Relaxed structures from a DFT study of In on Si's site in Si3N4 (P63/m)

They can include metastable forms and reference structures, such as a clean host or a free molecule. Learned potentials proposed many of the starting structures, and made any amorphous part.

A periodic cell (InN96Si71, charge -3), relaxed in r2SCAN:
168
Lattice="0 13.1731 0 11.4083 6.5866 0 -3.8028 6.5866 -11.6244" pbc="T T T"
N -2.138 8.663 -10.895
N 1.041 10.992 -10.898
N 3.806 10.97 -10.898
Si -2.263 11.608 -10.896
Si 5.391 11.697 -10.899
Si 2.435 12.021 -10.899
N -2.294 13.406 -10.9
N 4.949 13.387 -10.901
In 7.511 13.93 -10.896
N 1.312 15.12 -10.899
Si -0.251 15.868 -10.895
N -2.726 17.482 -10.897
N -0.012 17.575 -10.899
N 4.775 17.613 -10.902
N 7.62 17.663 -10.894
Si 1.58 18.241 -10.899
Si 6.27 18.547 -10.9
Si -1.399 18.633 -10.896
N 1.438 19.969 -10.898
N 5.202 21.735 -10.9
Si 3.626 22.43 -10.901
Si -1.492 8.152 -9.458
Si -2.412 14.318 -9.456
Si 4.005 17.084 -9.459
Si 7.812 23.662 -9.451
N -1.323 6.389 -9.423
N 0.103 8.8 -9.369
Si 0.225 10.515 -9.439
N -1.339 11.225 -9.435
N 6.209 11.182 -9.442
N 2.349 12.96 -9.435
Si 5.079 14.346 -9.407
Si 2.152 14.685 -9.445
N -1.031 15.371 -9.422
N 3.71 15.385 -9.433
N 2.407 17.789 -9.444
N 6.142 19.55 -9.436
Si 1.429 20.907 -9.436
Si 6.017 21.257 -9.445
N 2.837 21.906 -9.449
N 7.605 21.945 -9.433
N 6.462 15.249 -9.329
Si 7.37 15.806 -8.069
Si -1.377 5.436 -7.992
N -2.4 8.567 -8.01
Si 3.6 9.243 -7.99
N 1.026 11.001 -7.971
N 3.784 10.953 -7.989
Si -2.225 11.632 -8.013
Si 5.368 11.638 -7.993
Si 2.42 12.017 -7.982
N 5.082 13.33 -7.964
N -2.406 13.369 -7.996
N 1.346 15.126 -7.973
Si -0.223 15.851 -7.976
N 7.597 17.541 -7.97
N -0.003 17.562 -7.969
N 4.798 17.587 -7.994
Si 1.591 18.227 -7.988
Si 6.223 18.583 -8.012
N 1.438 19.951 -7.981
N 5.186 21.732 -7.984
N 8.617 24.178 -7.994
Si -1.6 8.105 -6.557
N -1.408 6.376 -6.532
Si 1.378 7.732 -6.536
N 2.784 8.747 -6.537
N 0.002 8.774 -6.52
Si 0.202 10.494 -6.537
Si 7.811 10.497 -6.543
N -1.381 11.197 -6.539
N 6.223 11.197 -6.541
N 2.378 12.964 -6.527
Si 5.191 14.318 -6.549
Si 2.208 14.689 -6.531
N -1.033 15.344 -6.532
N 6.605 15.317 -6.532
N 3.802 15.361 -6.537
Si 4.011 17.076 -6.547
N 2.421 17.773 -6.531
N 6.192 19.542 -6.544
Si 8.981 20.9 -6.545
Si 6.016 21.264 -6.543
N 7.603 21.952 -6.538
N -0.007 4.379 -5.086
Si 1.585 5.05 -5.078
Si -1.383 5.424 -5.082
N 1.407 6.779 -5.083
N 5.173 8.55 -5.092
Si 3.588 9.253 -5.089
N 1.013 10.992 -5.08
N 3.796 10.97 -5.093
N 8.616 10.996 -5.087
Si 5.388 11.651 -5.089
Si 2.414 12.015 -5.081
N 5.207 13.371 -5.082
N 1.375 15.141 -5.08
N 8.989 15.139 -5.089
Si -0.217 15.831 -5.073
Si 7.397 15.83 -5.098
N 4.815 17.575 -5.092
N 7.602 17.552 -5.079
Si 9.191 18.235 -5.091
Si 6.22 18.592 -5.096
N 9.002 19.957 -5.092
N 2.425 4.609 -3.631
N 6.18 6.374 -3.649
Si 1.374 7.726 -3.626
Si 6.009 8.097 -3.638
N 0.002 8.779 -3.632
N 2.77 8.757 -3.644
N 7.599 8.775 -3.643
Si 0.205 10.498 -3.626
Si 7.811 10.49 -3.631
N 6.22 11.183 -3.641
N 2.39 12.965 -3.634
N 9.998 12.957 -3.632
Si 5.186 14.323 -3.635
Si 2.201 14.695 -3.614
Si 9.82 14.68 -3.639
N -1.004 15.318 -3.638
N 6.593 15.335 -3.636
N 3.803 15.359 -3.649
Si 4.008 17.078 -3.635
N 10.029 17.787 -3.634
Si 8.991 20.905 -3.629
N -0.009 4.368 -2.198
Si 1.579 5.041 -2.158
Si 6.222 5.429 -2.192
N 1.408 6.781 -2.178
N 5.146 8.537 -2.198
Si 3.578 9.263 -2.193
N 1.012 11.004 -2.174
N 3.8 10.972 -2.207
N 8.601 11.004 -2.187
Si 5.392 11.645 -2.184
Si 2.426 12.022 -2.176
Si 10.027 11.998 -2.164
N 5.24 13.368 -2.189
N 8.993 15.146 -2.193
N 1.4 15.15 -2.158
Si 7.406 15.829 -2.187
N 7.587 17.541 -2.182
N 4.827 17.588 -2.2
Si 9.171 18.224 -2.183
N 8.882 19.917 -2.213
Si -0.237 2.633 -2.101
Si 8.883 7.76 -0.77
N 10.264 8.664 -0.84
N 3.905 15.386 -0.8
Si 4.028 3.928 -0.732
N 2.463 4.637 -0.735
N 6.152 6.373 -0.739
Si 1.39 7.732 -0.717
Si 5.955 8.097 -0.726
N -0.001 8.772 -0.738
N 2.773 8.785 -0.746
N 7.512 8.799 -0.746
Si 0.205 10.488 -0.718
Si 7.808 10.497 -0.72
N 6.209 11.201 -0.731
N 2.478 12.975 -0.746
N 9.945 12.964 -0.739
Si 5.233 14.322 -0.735
Si 2.309 14.739 -0.71
Si 9.819 14.671 -0.732
N 6.641 15.32 -0.726
N 10.012 17.77 -0.732

A periodic cell (InN96Si71, charge -2, atomic moments summing to 0.6 μB), relaxed in r2SCAN:
168
Lattice="0 13.1731 0 11.4083 6.5866 0 -3.8028 6.5866 -11.6244" pbc="T T T"
N -2.121 8.631 -10.896
N 1.028 10.992 -10.899
N 3.793 10.968 -10.897
Si -2.272 11.611 -10.898
Si 5.369 11.666 -10.899
Si 2.416 12.014 -10.9
N -2.308 13.404 -10.903
N 5.066 13.388 -10.901
In 7.453 14.217 -10.898
N 1.311 15.113 -10.9
Si -0.248 15.86 -10.898
N -2.768 17.569 -10.897
N -0.007 17.569 -10.9
N 4.778 17.603 -10.901
N 7.614 17.642 -10.894
Si 1.585 18.239 -10.898
Si 6.27 18.545 -10.899
Si -1.374 18.625 -10.896
N 1.427 19.966 -10.895
N 5.205 21.747 -10.898
Si 3.621 22.423 -10.898
Si -2.417 14.32 -9.46
Si 4.002 17.084 -9.459
N -1.363 6.383 -9.426
Si -1.482 8.139 -9.437
N 0.101 8.798 -9.377
Si 0.219 10.516 -9.439
N -1.35 11.215 -9.439
N 6.221 11.222 -9.446
N 2.365 12.959 -9.442
Si 5.062 14.333 -9.382
Si 2.147 14.682 -9.445
N -1.04 15.378 -9.432
N 3.709 15.38 -9.439
N 2.407 17.786 -9.443
N 6.146 19.551 -9.438
Si 1.43 20.904 -9.434
Si 6.018 21.259 -9.445
N 2.836 21.903 -9.447
N 7.605 21.956 -9.441
Si 7.81 23.672 -9.447
N 6.458 15.237 -9.295
Si -1.384 5.432 -7.985
N -2.402 8.565 -8.006
Si 3.6 9.241 -7.988
N 1.023 11.004 -7.976
N 3.786 10.952 -7.993
Si -2.227 11.634 -8.014
Si 5.367 11.638 -7.984
Si 2.421 12.015 -7.983
N -2.41 13.37 -8.003
N 1.341 15.124 -7.979
Si 7.375 15.814 -8.033
Si -0.229 15.852 -7.983
N 7.593 17.542 -7.967
N -0.007 17.563 -7.974
N 4.801 17.578 -7.995
Si 1.587 18.227 -7.987
Si 6.218 18.585 -8.01
N 1.429 19.951 -7.982
N 5.189 21.737 -7.987
N 8.613 24.177 -7.99
N 5.074 13.329 -7.949
Si 8.978 20.9 -6.553
N -1.413 6.378 -6.53
Si 1.375 7.732 -6.535
Si -1.6 8.106 -6.546
N 2.783 8.746 -6.539
N 0 8.776 -6.523
Si 0.2 10.496 -6.54
Si 7.809 10.494 -6.537
N -1.384 11.197 -6.543
N 6.223 11.197 -6.537
N 2.376 12.963 -6.53
Si 5.181 14.318 -6.532
Si 2.203 14.688 -6.535
N -1.036 15.345 -6.54
N 6.598 15.316 -6.52
N 3.796 15.362 -6.538
Si 4.007 17.076 -6.546
N 2.418 17.773 -6.532
N 6.186 19.541 -6.545
Si 6.013 21.264 -6.542
N 7.6 21.95 -6.54
N -0.01 4.379 -5.088
Si 1.582 5.052 -5.079
Si -1.387 5.424 -5.08
N 1.404 6.78 -5.083
N 5.17 8.549 -5.092
Si 3.585 9.252 -5.089
N 1.01 10.992 -5.084
N 3.793 10.969 -5.093
N 8.614 10.995 -5.084
Si 5.385 11.649 -5.084
Si 2.411 12.014 -5.083
N 5.202 13.369 -5.073
N 1.369 15.141 -5.086
N 8.985 15.14 -5.083
Si -0.222 15.833 -5.085
Si 7.394 15.83 -5.086
N 4.812 17.574 -5.092
N 7.598 17.552 -5.077
Si 9.188 18.232 -5.095
Si 6.216 18.592 -5.096
N 8.999 19.954 -5.102
N 2.421 4.61 -3.631
N 6.179 6.373 -3.647
Si 1.372 7.727 -3.627
Si 6.003 8.095 -3.639
N -0.001 8.777 -3.631
N 2.768 8.758 -3.643
N 7.594 8.775 -3.642
Si 0.203 10.494 -3.631
Si 7.809 10.489 -3.629
N 6.218 11.184 -3.637
N 2.386 12.966 -3.636
N 9.992 12.957 -3.629
Si 5.182 14.322 -3.628
Si 2.2 14.695 -3.625
Si 9.818 14.681 -3.634
N -1.011 15.318 -3.649
N 6.59 15.332 -3.627
N 3.8 15.361 -3.645
Si 4.005 17.08 -3.635
N 10.028 17.787 -3.637
Si 8.981 20.905 -3.646
N -0.013 4.37 -2.201
Si 1.576 5.044 -2.161
Si 6.223 5.426 -2.193
N 1.405 6.783 -2.177
N 5.141 8.535 -2.196
Si 3.573 9.264 -2.193
N 1.007 11.003 -2.178
N 3.796 10.974 -2.202
N 8.604 10.995 -2.182
Si 5.389 11.644 -2.182
Si 2.418 12.017 -2.183
Si 10.023 12.002 -2.163
N 5.231 13.366 -2.182
N 1.397 15.148 -2.164
N 8.996 15.151 -2.186
Si 7.406 15.828 -2.183
N 7.589 17.539 -2.176
N 4.823 17.591 -2.197
Si 9.17 18.224 -2.191
N 8.876 19.915 -2.228
Si -0.233 2.642 -2.137
N 10.259 8.654 -0.874
Si 8.864 7.747 -0.796
N 3.901 15.384 -0.793
Si 4.021 3.929 -0.735
N 2.451 4.628 -0.734
N 6.169 6.371 -0.735
Si 1.385 7.734 -0.719
Si 5.95 8.093 -0.729
N -0.001 8.783 -0.731
N 2.764 8.792 -0.742
N 7.511 8.792 -0.741
Si 0.203 10.498 -0.722
Si 7.805 10.497 -0.718
N 6.209 11.197 -0.729
N 2.439 12.969 -0.744
N 9.949 12.965 -0.735
Si 5.233 14.319 -0.731
Si 2.319 14.725 -0.731
Si 9.821 14.673 -0.728
N 6.639 15.317 -0.723
N 10.024 17.809 -0.728

A periodic cell (InN48Si35, charge -1), relaxed in HSE06:
84
Lattice="3.8028 -6.5866 5.8122 -7.6055 0 5.8122 -3.8028 -6.5866 -5.8122" pbc="T T T"
N -2.791 -8.747 -2.175
N -2.398 -4.581 -2.187
N -6.278 -6.442 -2.134
Si -4.025 -3.953 -2.114
N -1.167 -11.074 -0.991
Si -3.578 -9.284 -0.724
N -5.165 -8.568 -0.715
N -8.98 -6.814 -0.747
N -1.468 -6.75 -0.74
Si -6.201 -5.453 -0.714
Si -1.583 -5.031 -0.732
N -4.781 -4.464 -0.651
N -1.376 -1.955 -0.741
In -0.298 -10.491 0.729
N -7.595 -8.781 0.713
N -2.757 -8.779 0.729
N 0.036 -8.499 0.74
Si -6.005 -8.114 0.734
Si -8.97 -7.727 0.727
Si -1.399 -7.659 0.732
N -6.192 -6.394 0.745
N -2.389 -4.571 0.738
N -3.796 -2.198 0.727
Si -2.207 -1.511 0.721
Si -3.988 -3.916 0.757
Si -2.496 -12.064 2.233
Si -5.425 -11.663 2.172
N -3.848 -10.991 2.161
Si -3.585 -9.284 2.182
N -5.171 -8.564 2.185
N -8.973 -6.812 2.203
N -1.485 -6.751 2.203
Si -6.197 -5.445 2.192
Si 1.396 -5.412 2.169
Si -9.137 -5.081 2.186
Si -1.578 -5.035 2.195
N -7.549 -4.393 2.225
N -4.792 -4.436 2.188
N 0.015 -4.372 2.187
Si -7.382 -2.679 2.181
Si 0.221 -2.656 2.18
N -1.369 -1.961 2.179
N -1.161 -11.089 2.444
N -6.227 -11.214 3.631
Si -7.826 -10.518 3.574
N -7.599 -8.796 3.649
N -2.791 -8.754 3.63
N -0.023 -8.817 3.641
Si -6.007 -8.119 3.647
Si 1.566 -8.139 3.602
Si -1.385 -7.746 3.623
N -6.182 -6.389 3.645
N 1.305 -6.433 3.572
N -2.42 -4.591 3.641
Si -4.004 -3.912 3.622
N -6.577 -2.166 3.631
N -3.797 -2.214 3.606
Si -2.211 -1.549 3.645
Si -5.165 -1.164 3.622
Si -8.979 -7.747 3.651
N -3.749 -10.982 5.041
Si 1.31 -5.477 5.025
Si -5.338 -11.673 5.073
Si -3.581 -9.27 5.081
N -5.155 -8.55 5.091
N -1.419 -6.801 5.083
Si -6.208 -5.404 5.074
Si -1.614 -5.076 5.089
N -7.592 -4.37 5.092
N -4.821 -4.379 5.052
N -0.041 -4.404 5.091
Si -7.39 -2.652 5.082
N -6.031 -11.277 6.536
N -2.772 -8.776 6.537
Si -5.977 -8.026 6.535
Si -1.377 -7.751 6.532
N 1.388 -6.377 6.534
N -6.096 -6.305 6.521
N -2.456 -4.637 6.529
Si -4.018 -3.903 6.502
N -6.585 -2.147 6.537
N -4.816 -4.39 7.932
N -5.153 -8.547 7.981
N -1.41 -6.801 7.981

A periodic cell (InN48Si35, charge -2, net moment 1 μB), relaxed in HSE06:
84
Lattice="3.8028 -6.5866 5.8122 -7.6055 0 5.8122 -3.8028 -6.5866 -5.8122" pbc="T T T"
N -2.8 -8.739 -2.179
N -2.382 -4.577 -2.203
N -6.308 -6.423 -2.142
N -1.152 -11.098 -0.87
Si -3.596 -9.246 -0.717
N -5.191 -8.544 -0.728
N -8.972 -6.773 -0.733
N -1.454 -6.77 -0.73
Si -6.169 -5.432 -0.727
Si -1.589 -5.058 -0.737
N -4.75 -4.455 -0.707
N -1.379 -1.939 -0.73
In -0.149 -12.107 0.722
N -7.608 -8.765 0.714
N -2.822 -8.724 0.723
N 0.01 -8.678 0.738
Si -6.017 -8.095 0.733
Si -1.333 -7.774 0.726
Si -8.976 -7.708 0.734
N -6.181 -6.371 0.738
N -2.39 -4.574 0.728
Si -3.982 -3.913 0.722
N -3.809 -2.191 0.731
Si -2.23 -1.502 0.72
Si -2.539 -12.005 2.243
Si -5.454 -11.636 2.19
N -3.883 -10.949 2.177
Si -3.599 -9.241 2.169
N -5.195 -8.545 2.185
N -8.965 -6.778 2.202
N -1.466 -6.772 2.18
Si -6.172 -5.433 2.194
Si 1.394 -5.43 2.163
Si -1.584 -5.065 2.18
Si -9.076 -5.025 2.188
N -7.497 -4.357 2.245
N -4.774 -4.425 2.172
N 0.005 -4.378 2.183
Si 0.213 -2.665 2.181
Si -7.381 -2.639 2.188
N -1.379 -1.948 2.174
N -1.136 -11.11 2.332
Si -0.215 -10.529 3.59
N -7.614 -8.784 3.632
N -2.79 -8.733 3.618
Si 1.559 -8.128 3.603
Si -1.374 -7.736 3.607
N -6.176 -6.381 3.642
N 1.273 -6.423 3.583
N -2.436 -4.599 3.628
Si -4.013 -3.904 3.625
N -3.814 -2.2 3.608
N -6.58 -2.137 3.649
Si -2.23 -1.527 3.637
Si -5.172 -1.134 3.637
N -6.23 -11.193 3.664
Si -7.848 -10.506 3.682
N -0.021 -8.808 3.657
Si -6.023 -8.118 3.656
Si -8.981 -7.734 3.654
N -3.697 -10.945 5.027
Si 1.26 -5.427 5.013
Si -5.278 -11.606 5.082
Si -3.578 -9.228 5.076
N -5.154 -8.543 5.084
N -1.429 -6.785 5.078
Si -6.213 -5.423 5.093
Si -1.64 -5.063 5.088
N -7.598 -4.375 5.093
N -4.828 -4.375 5.066
N -0.08 -4.365 5.077
Si -7.396 -2.658 5.09
N -5.919 -11.122 6.542
N -2.772 -8.744 6.54
Si -6.073 -8.129 6.538
Si -1.377 -7.725 6.533
N 1.268 -6.365 6.537
N -6.107 -6.343 6.527
N -2.476 -4.624 6.537
Si -4.044 -3.891 6.539
N -6.565 -2.179 6.543
N -5.15 -8.531 7.997
N -1.426 -6.777 7.99
N -4.819 -4.391 7.987

A periodic cell (InN48Si35, charge -3), relaxed in HSE06 with forces of up to 0.28 eV/Å left:
84
Lattice="3.8028 -6.5866 5.8122 -7.6055 0 5.8122 -3.8028 -6.5866 -5.8122" pbc="T T T"
N -2.803 -8.726 -2.186
N -6.294 -6.42 -2.156
N -2.387 -4.579 -2.212
N -1.151 -11.088 -0.829
Si -3.594 -9.243 -0.723
N -5.193 -8.54 -0.726
N -8.935 -6.767 -0.734
N -1.46 -6.766 -0.735
Si -6.166 -5.426 -0.743
Si -1.594 -5.053 -0.748
N -4.746 -4.45 -0.72
N -1.397 -1.973 -0.736
In -0.075 -12.405 0.729
N -7.614 -8.756 0.717
N -2.831 -8.711 0.723
N 0.011 -8.654 0.737
Si -6.023 -8.088 0.732
Si -1.339 -7.769 0.722
Si -8.997 -7.695 0.737
N -6.17 -6.362 0.731
N -2.393 -4.583 0.725
Si -3.98 -3.905 0.71
N -3.798 -2.187 0.728
Si -2.212 -1.471 0.719
Si -2.527 -11.992 2.221
Si -5.458 -11.633 2.197
N -3.889 -10.945 2.179
Si -3.599 -9.243 2.169
N -5.196 -8.539 2.184
N -8.919 -6.771 2.208
N -1.474 -6.767 2.177
Si -6.175 -5.427 2.192
Si 1.402 -5.427 2.177
Si -1.582 -5.06 2.179
Si -9.088 -5.011 2.165
N -7.497 -4.351 2.25
N -4.772 -4.421 2.166
N 0.007 -4.379 2.189
Si 0.214 -2.664 2.175
Si -7.378 -2.634 2.188
N -1.397 -1.985 2.177
N -1.142 -11.09 2.296
Si -0.226 -10.534 3.552
N -7.612 -8.789 3.641
N -0.028 -8.806 3.649
N -2.795 -8.723 3.618
Si 1.554 -8.128 3.606
Si -8.973 -7.731 3.65
Si -1.377 -7.732 3.604
N -6.167 -6.376 3.644
N 1.278 -6.421 3.595
N -2.44 -4.599 3.628
Si -4.014 -3.9 3.623
N -3.816 -2.197 3.609
Si -2.23 -1.526 3.632
Si -5.173 -1.127 3.644
N -6.228 -11.187 3.671
Si -7.855 -10.517 3.724
Si -6.026 -8.115 3.656
N -6.581 -2.137 3.654
N -3.696 -10.942 5.022
Si 1.273 -5.414 5.033
Si -5.29 -11.593 5.104
Si -3.575 -9.227 5.078
N -5.148 -8.531 5.083
N -1.45 -6.783 5.073
Si -6.211 -5.419 5.098
Si -1.641 -5.059 5.091
N -7.601 -4.378 5.087
N -4.823 -4.376 5.066
N -0.084 -4.357 5.073
Si -7.397 -2.66 5.096
N -5.93 -11.079 6.542
N -2.763 -8.738 6.539
Si -6.069 -8.127 6.54
Si -1.36 -7.716 6.535
N 1.148 -6.363 6.536
N -6.097 -6.336 6.534
N -2.481 -4.617 6.54
Si -4.052 -3.881 6.55
N -6.523 -2.255 6.542
N -5.144 -8.519 8
N -1.448 -6.776 7.998
N -4.809 -4.396 8.005

A periodic cell (InN48Si35, net moment 1 μB), relaxed in HSE06 with forces of up to 0.10 eV/Å left:
84
Lattice="3.8028 -6.5866 5.8122 -7.6055 0 5.8122 -3.8028 -6.5866 -5.8122" pbc="T T T"
N -2.798 -8.743 -2.175
N -2.399 -4.589 -2.19
N -6.276 -6.443 -2.132
Si -4.024 -3.965 -2.124
N -1.184 -11.066 -0.988
Si -3.592 -9.29 -0.731
N -5.171 -8.571 -0.714
N -8.977 -6.815 -0.742
N -1.453 -6.749 -0.734
Si -6.196 -5.454 -0.716
Si -1.58 -5.018 -0.732
N -4.781 -4.454 -0.66
N -1.382 -1.958 -0.747
In -0.298 -10.581 0.728
N -7.594 -8.78 0.74
N -2.768 -8.783 0.73
N 0.036 -8.52 0.728
Si -6.005 -8.111 0.735
Si -8.971 -7.729 0.728
Si -1.472 -7.635 0.729
N -6.183 -6.391 0.745
N -2.391 -4.58 0.737
N -3.794 -2.199 0.699
Si -2.207 -1.51 0.719
Si -3.988 -3.916 0.752
Si -2.511 -12.071 2.236
Si -5.431 -11.669 2.173
N -3.855 -10.993 2.161
Si -3.596 -9.292 2.189
N -5.18 -8.565 2.193
N -8.967 -6.815 2.207
N -1.462 -6.753 2.193
Si -6.189 -5.442 2.189
Si 1.397 -5.399 2.177
Si -9.123 -5.084 2.189
Si -1.575 -5.023 2.193
N -7.543 -4.392 2.229
N -4.79 -4.429 2.184
N 0.016 -4.367 2.187
Si -7.366 -2.684 2.183
Si 0.215 -2.649 2.176
N -1.375 -1.964 2.176
N -1.177 -11.085 2.441
N -0.019 -8.816 3.542
N -6.229 -11.214 3.636
Si -7.824 -10.526 3.585
N -2.795 -8.749 3.628
Si 1.578 -8.128 3.601
Si -1.393 -7.744 3.619
N -6.177 -6.383 3.646
N 1.307 -6.43 3.57
N -2.424 -4.606 3.638
Si -4.004 -3.912 3.621
N -6.578 -2.158 3.632
N -3.798 -2.216 3.606
Si -2.214 -1.549 3.645
Si -5.162 -1.162 3.624
N -7.6 -8.791 3.745
Si -5.998 -8.104 3.651
Si -8.993 -7.745 3.652
N -3.743 -10.981 5.038
Si 1.295 -5.479 5.027
Si -5.326 -11.677 5.07
Si -3.566 -9.276 5.084
N -5.146 -8.547 5.093
N -1.41 -6.806 5.075
Si -6.206 -5.392 5.069
Si -1.62 -5.081 5.089
N -7.591 -4.367 5.094
N -4.82 -4.374 5.056
N -0.049 -4.406 5.091
Si -7.39 -2.647 5.081
N -6.012 -11.263 6.537
N -2.769 -8.772 6.538
Si -5.9 -7.994 6.534
Si -1.373 -7.749 6.531
N 1.392 -6.376 6.534
N -6.103 -6.3 6.523
N -2.461 -4.646 6.53
Si -4.015 -3.901 6.506
N -6.59 -2.141 6.536
N -4.816 -4.379 7.94
N -5.148 -8.546 7.98
N -1.405 -6.803 7.98

A periodic cell (InN48Si35, charge +1), relaxed in HSE06 with forces of up to 0.11 eV/Å left:
84
Lattice="3.8028 -6.5866 5.8122 -7.6055 0 5.8122 -3.8028 -6.5866 -5.8122" pbc="T T T"
N -2.805 -8.745 -2.172
N -2.407 -4.58 -2.182
N -6.295 -6.441 -2.131
Si -4.036 -3.967 -2.112
N -1.175 -11.085 -0.988
Si -3.598 -9.276 -0.723
N -5.182 -8.564 -0.712
N -8.988 -6.809 -0.746
N -1.463 -6.745 -0.735
Si -6.203 -5.455 -0.715
Si -1.599 -5.024 -0.724
N -4.793 -4.458 -0.651
N -1.39 -1.953 -0.743
In -0.309 -10.537 0.73
N -7.609 -8.776 0.739
N -2.77 -8.777 0.731
N 0.023 -8.512 0.728
Si -6.013 -8.106 0.736
Si -8.986 -7.722 0.728
Si -1.448 -7.643 0.732
N -6.214 -6.388 0.748
N -2.401 -4.57 0.739
N -3.808 -2.196 0.705
Si -2.212 -1.506 0.722
Si -4 -3.919 0.757
Si -2.51 -12.072 2.235
N -3.862 -10.986 2.164
Si -3.6 -9.272 2.184
N -5.188 -8.559 2.189
N -8.983 -6.808 2.206
N -1.472 -6.747 2.197
Si -6.195 -5.444 2.194
Si 1.384 -5.407 2.177
Si -9.139 -5.079 2.201
Si -1.594 -5.026 2.195
N -7.554 -4.388 2.241
N -4.803 -4.43 2.189
N 0.004 -4.364 2.184
Si -7.384 -2.67 2.182
Si 0.206 -2.641 2.179
N -1.383 -1.958 2.179
N -1.172 -11.095 2.446
N -6.232 -11.204 3.631
Si -7.833 -10.538 3.578
N -0.033 -8.815 3.595
N -2.802 -8.746 3.626
Si -6.001 -8.102 3.65
Si 1.569 -8.128 3.604
Si -1.406 -7.733 3.622
N -6.195 -6.384 3.649
N 1.289 -6.431 3.572
N -2.432 -4.591 3.639
Si -4.014 -3.914 3.622
N -6.59 -2.155 3.63
N -3.811 -2.21 3.601
Si -2.218 -1.545 3.644
Si -5.179 -1.155 3.616
N -7.613 -8.791 3.705
Si -9.014 -7.735 3.657
N -3.754 -10.975 5.03
Si 1.293 -5.485 5.031
Si -5.338 -11.672 5.061
Si -3.581 -9.259 5.078
N -5.165 -8.556 5.091
N -1.424 -6.796 5.079
Si -6.211 -5.398 5.073
Si -1.632 -5.073 5.087
N -7.601 -4.362 5.091
N -4.834 -4.369 5.056
N -0.051 -4.4 5.095
Si -7.401 -2.634 5.081
N -6.012 -11.258 6.537
N -2.784 -8.771 6.536
Si -5.951 -8.01 6.532
Si -1.391 -7.741 6.528
N 1.372 -6.376 6.537
N -6.116 -6.303 6.524
N -2.468 -4.63 6.529
Si -4.029 -3.904 6.505
N -6.596 -2.14 6.536
N -4.831 -4.381 7.939
N -5.168 -8.553 7.977
N -1.42 -6.797 7.977
Si -1.641 -5.079 7.978

A periodic cell (InN48Si35, charge +1, net moment 2 μB), relaxed in HSE06 with forces of up to 0.30 eV/Å left:
84
Lattice="3.8028 -6.5866 5.8122 -7.6055 0 5.8122 -3.8028 -6.5866 -5.8122" pbc="T T T"
N -2.809 -8.746 -2.168
N -2.395 -4.578 -2.196
N -6.272 -6.456 -2.131
Si -4.016 -3.954 -2.127
N -1.194 -11.068 -0.978
N -8.995 -6.825 -0.751
Si -3.603 -9.282 -0.723
N -5.183 -8.573 -0.709
N -1.472 -6.747 -0.733
Si -6.149 -5.485 -0.725
Si -1.585 -5.015 -0.732
N -4.785 -4.446 -0.665
N -1.39 -1.948 -0.743
In -0.289 -10.563 0.724
N -7.61 -8.776 0.739
N -2.78 -8.782 0.741
N 0.023 -8.51 0.736
Si -6.026 -8.112 0.731
Si -8.989 -7.732 0.731
Si -1.483 -7.625 0.733
N -6.203 -6.383 0.738
N -2.397 -4.574 0.735
N -3.805 -2.198 0.698
Si -2.216 -1.514 0.722
Si -3.99 -3.913 0.755
Si -2.477 -12.093 2.244
Si -3.61 -9.245 2.198
N -5.198 -8.558 2.193
N -8.986 -6.81 2.203
N -1.474 -6.745 2.196
Si -6.191 -5.435 2.189
Si 1.379 -5.394 2.18
Si -9.126 -5.083 2.184
Si -1.585 -5.016 2.195
N -7.546 -4.388 2.181
N -4.792 -4.433 2.183
N 0.003 -4.362 2.206
Si -7.384 -2.679 2.181
Si 0.207 -2.648 2.179
N -1.385 -1.966 2.178
N -3.863 -10.993 2.291
N -1.166 -11.09 2.44
N -0.025 -8.808 3.544
N -6.265 -11.219 3.631
Si -7.859 -10.514 3.584
N -2.797 -8.732 3.628
Si -6.029 -8.091 3.647
Si 1.573 -8.119 3.606
Si -1.386 -7.726 3.619
N -6.2 -6.374 3.643
N 1.285 -6.422 3.577
N -2.426 -4.596 3.645
Si -4.011 -3.917 3.625
N -6.59 -2.169 3.627
N -3.806 -2.22 3.604
Si -2.221 -1.57 3.645
Si -5.175 -1.182 3.62
N -7.619 -8.786 3.743
Si -9.013 -7.738 3.653
N -3.767 -10.981 4.926
Si -5.398 -11.713 5.047
Si 1.288 -5.479 5.038
Si -3.589 -9.206 5.071
N -5.168 -8.527 5.088
N -1.419 -6.801 5.081
Si -6.218 -5.385 5.071
Si -1.632 -5.078 5.096
N -7.601 -4.362 5.088
N -4.825 -4.378 5.058
Si -7.402 -2.645 5.082
N -0.057 -4.402 5.162
N -5.989 -11.235 6.52
N -2.781 -8.785 6.527
Si -5.917 -7.979 6.54
Si -1.379 -7.753 6.525
N 1.368 -6.374 6.545
N -6.119 -6.291 6.526
N -2.465 -4.637 6.541
Si -4.032 -3.897 6.509
N -6.602 -2.142 6.537
N -4.837 -4.371 7.94
N -5.158 -8.533 7.979
N -1.422 -6.811 7.979
Si -1.676 -5.106 7.994
